First-principles data

[r²SCAN+rVV10] tetragonal AlKPt (P4/nmm, no. 129): energy of formation = -0.54 eV/atom
[PBEsol ΔSCF, scaled to measurement] Sr2AlH4I3 (P21): estimated energy of Ce³⁺'s lowest 4f-5d absorption = 2.95 eV